DFT results

When HCdOCl (No. 186) is calculated with MACE-MPA-0 (machine-learned potential), the volume is 16 Å³ per atom. In the lab, HCdOCl (P63mc) shows a volume of 14.87 Å³/atom (diffraction). When Cd3ZnS4 (No. 156) is calculated with rev-vdW-DF2, the volume is 24 Å³ per atom. When Zn4S3Te (Cm) is calculated with DFT (PBEsol), the volume is 21 Å³ per atom. When MnFe5Sn2Ge2 (No. 8) (uniaxially strained by +1% along [100]) is calculated with DFT (PBE), the volume is 15 Å³ per atom. When Si7Ge (No. 215) is calculated with DFT (PBE), the volume is 21 Å³ per atom. We ran PW91 on cubic CsGeCl3 (Pm-3m) and found that its volume is 30 Å³ per atom. When Ba2BiTaO6 (No. 148) (ε_biax = -3% in the (0001) plane) is calculated with DFT (PBE), the volume is 16 Å³ per atom. When CuSO4 (No. 216) is calculated with PBE+D3(BJ), the volume is 20 Å³ per atom. Experiment gives CuSO4 (Pnma) a volume of 11.30 Å³/atom (diffraction).